Computed values

According to HSE06 hybrid DFT, Sr₂TiSnO₆ (Fm3̄m) has a calculated band gap of 4.82 eV. According to PET-MAD-S 1.6 (machine-learned potential), AlB2-type LuB₂ ((0001) plane strained biaxially by -1.5%) has an energy relative to the unstrained cell of 5.435 meV/atom and a mean in-plane stress, positive in tension of -5.416 GPa. According to MACE-MPA-0 (machine-learned potential), PtCoOSe (R3m) (+1.5% uniaxial deformation along [11̄00]) (remark: doubtful: it relaxed to a cell whose proportions differ from the given one's by over 8%) has a volume of 14.8 Å³/atom. As measured, Cd0.5Zn0.5S0.5Se0.5 (wurtzite, P63mc) has a band gap of 2.43 eV (film, 300 K, optical transmission). At the HSE06@PBE level, CdZnSSe (R3m) (constrained to the HgZnSSe lattice) shows a calculated band gap of 1.88 eV. At the DFT (PBEsol) level, Li₂Ce (Fd3̄m) shows a density of 3.821 g/cm³, a mean distance to the nearest neighbour of 3.036 Å, a lattice constant a of 8.120 Å and a mean distance from the Ce site to its 16 nearest neighbours of 3.404 Å. In experiments on CaMg2Sb2 (P-3m1), the longitudinal speed of sound is 4.33 km/s (polycrystal) and the transverse speed of sound is 2.716 km/s (polycrystal). At the r2SCAN meta-GGA level, CaMg₂Sb₂ (P3̄m1) shows an elastic constant C13 of 21.83 GPa, an elastic constant C33 of 74.42 GPa, an elastic constant C44 of 30.26 GPa, a Poisson's ratio (Hill average) of 0.225, a longitudinal speed of sound in a polycrystal of 4.622 km/s and a transverse speed of sound in a polycrystal of 2.754 km/s. According to DFT (PBE), Al6SiGe (P-6m2) (+1.5% uniaxial strain along [1-100]) (remark: doubtful) has an energy relative to the unstrained cell of 1.180 meV/atom. According to DFT (PBEsol), Ba₂TiRuO₆ (Pmm2) ([010], [100] shear strain component = +2.25%) has a calculated band gap of 0.00 eV. At the DFT-LDA level, Ga3NAs2 (I-4m2) shows a volume of 17.8 Å³/atom. According to r2SCAN meta-GGA, Cs₂HfMgBr₆ (P3̄m1) has a calculated smallest direct gap of 0.653 eV. According to rev-vdW-DF2, Ge2SbAlSe5 (P3m1) (+0.8% biaxial strain in the (0001) plane) has an energy relative to the unstrained cell of 0.947 meV/atom and a mean in-plane stress, positive in tension of 0.841 GPa. According to DFT (PBEsol), Nb4InC3 (P63/mmc) (+1.6% uniaxial strain along [0001]) has a volume of 13.3 Å³/atom. According to r2SCAN meta-GGA, TiWSi₂ (Pmm2) has an energy of formation of -0.26 eV/atom. At the DFT (PBE) level, HfTiCu2Ge2 (Cmcm) shows a volume of 15.7 Å³/atom. At the r2SCAN meta-GGA level, AlGaP₂Se₈ (C2) shows an energy of formation of -0.37 eV/atom. In experiments on Ni (Fm-3m), the bulk modulus is 176 GPa (polycrystal, annealed, commercial purity). At the DFT (PBEsol) level, gamma-Ni shows a bulk modulus of 232 GPa.